C6H13O3PSe (Cc): theory against experiment

### Volume
| source | value | notes |
|---|---|---|
| r2SCAN+rVV10 | 9.78 Å³/atom | calculated |
| experiment | 10.21 Å³/atom | 150 K, diffraction |